First-principles data

Calculations on a sheet of α-GeSe [Pnma] (2 layers) with rev-vdW-DF2 yield an EA of 3.72 eV. In the lab, GeSe (Pnma) shows an electron affinity of 4.27 eV (ionisation energy less the band gap).
With HSE06, we obtain for a Sb(Se) center in VSe2 [P-3m1] (biaxial ε_∥ = +1.5% on (0001), doping level 1/16) (remark: doubtful) a total magnetic moment per cell of 0.444 μB.
Calculations on ZrTaC2 [R-3m] with PBE (remark: doubtful: it includes the strain energy of another functional's geometry) yield a formation enthalpy of -0.87 eV atom⁻¹.
Calculations on a sheet of ZrHf2S6 with LDA yield an EA of 5.47 eV.